Within r2SCAN, Hf2MoGa (P4/mmm) is found to have a volume per atom of 18 Å3/atom.
K3V2Cl7 (I4/mmm) was studied in r2SCAN+U+rVV10, where its volume per atom equals 25 Å3/atom.
Within r2SCAN, Ra2PdH6 (Cmce, #64) is found to have a volume per atom of 16 Å3/atom.
CaRu2O6 (P-31m, #162) was studied in r2SCAN, where its volume per atom equals 13 Å3/atom.
Within r2SCAN, Ca6Pd5Ag (Cmmm, #65) is found to have a volume per atom of 22 Å3/atom.
Sr6Sb2PSe (P21/c) was studied in r2SCAN+rVV10, where its volume per atom equals 36 Å3/atom.
Within r2SCAN+U, CeZrF7 (P2_1, #4) is found to have a volume per atom of 17 Å3/atom. Measurements on it find a volume of 16.54 Å³/atom (diffraction).
RbCd3Cl7 (C2/m, #12) was studied in r2SCAN+rVV10, where its volume per atom equals 25 Å3/atom.
Within r2SCAN, full-Heusler Ru2MnGe is found to have a volume per atom of 13 Å3/atom.
Within r2SCAN+U, Rb2Cr2O(AsO4)2 (Pnma, #62) is found to have a volume per atom of 15 Å3/atom.
Within r2SCAN+rVV10, Mg3CdCl8 (R-3m) is found to have a volume per atom of 23 Å3/atom.
Sc5Mg2Rh2Au (P4/mbm) was studied in r2SCAN, where its volume per atom equals 21 Å3/atom.
KTl2PuF6 (C2/m, #12) was studied in r2SCAN, where its volume per atom equals 21 Å3/atom.
Within r2SCAN, Sr6Pd2Au (P-31m, #162) is found to have a volume per atom of 40 Å3/atom.
Na5Co3F12 (P-62m) was studied in r2SCAN+U, where its volume per atom equals 12 Å3/atom.
Within r2SCAN+rVV10, Pb5SnSe6 (C2/m, #12) is found to have a volume per atom of 29 Å3/atom.